DFT results

Nb2Ti in I4/mmm, #139
functional: HSEsol
D(E) averaged from about 0.2 eV below to about 0.2 eV above EF: 1.467 states/eV per atom
average vF: 3.815 10⁵ m/s

NiZn4Zr5(110) surface in P4/mmm, #123, 9.2 Å film
functional: r2SCAN+rVV10
D(E) averaged from about 0.2 eV below to about 0.2 eV above EF: 0.938 states/eV per atom

SnTi2V(110) surface in P4/mmm, #123, 7.0 Å film
functional: PBEsol
D(E) averaged from about 0.2 eV below to about 0.2 eV above EF: 1.309 states/eV per atom

AlCuEr in P-62m, #189
functional: TASK
D(E) averaged from about 0.2 eV below to about 0.2 eV above EF: 1.173 states/eV per atom
spin polarisation in the vicinity of the Fermi level: -61.03 %
largest atomic spin magnetic moment: 2.829 μ_B
measured: ordered moment 6.7 μB (for Er, neutron diffraction)